Q: What does r2SCAN+rVV10 give for tetragonal CaBe$_2$N$_2$ [No. 140]?
A: The volume is 10.4 Å³/atom.
Measurements on CaBe2N2 (I4/mcm) find a volume of 10.64 Å³/atom (diffraction).

Task: estimate the r²SCAN result for rhombohedral MgAl$_2$As$_2$ [No. 166].
Answer: formation energy -0.47 eV/atom

Task: estimate the r2SCAN+U result for monoclinic LiLa$_2$MnO$_6$ [No. 14].
Answer: magnetic moment 0.20 μB/atom

Task: estimate the HSE with exact exchange tuned to Koopmans' condition for each design result for a hole in corundum-structured In$_2$O$_3$ under strains of −1.6% and −1%.
Answer: energy left once the hole has gone 0.000 eV

Task: estimate the r2SCAN+rVV10 result for trigonal CaSn$_2$F$_6$ [No. 143].
Answer: calculated band gap 4.42 eV

Task: estimate the r2SCAN+rVV10 result for trigonal KNaThP$_2$ [No. 164].
Answer: formation energy -0.94 eV/atom

Q: What does r²SCAN give for triclinic Li$_4$MoO$_5$ [No. 2]?
A: The electronic permittivity by r2SCAN is 3.98.

Task: estimate the r²SCAN result for a (0001) slab of MgZn2-type KAg$_2$.
Answer: surface energy 0.37 J/m2

Task: estimate the GGA-PBE result for a (001) slab of orthorhombic NbRh$_2$ [No. 62].
Answer: surface energy 2.08 J/m2

Q: What does r²SCAN give for the (100) surface of LaThN2 [I41/amd]?
A: The surface energy is 0.89 J/m2.

Task: estimate the r2SCAN+rVV10 result for tetragonal Ba$_3$In$_2$O$_5$Cl$_2$ [No. 139].
Answer: formation energy -2.60 eV/atom

Q: What does r2SCAN+rVV10 give for the (110) surface of Sc3SnB [Pm-3m]?
A: The work function is 2.57 eV.